Calculated properties

Calculations on rock-salt TiC in Fm-3m with PET-MAD-S 1.6 (machine-learned potential) yield a V/N of 10 A^3/atom. When it is measured, the volume is 10.13 Å³/atom (diffraction).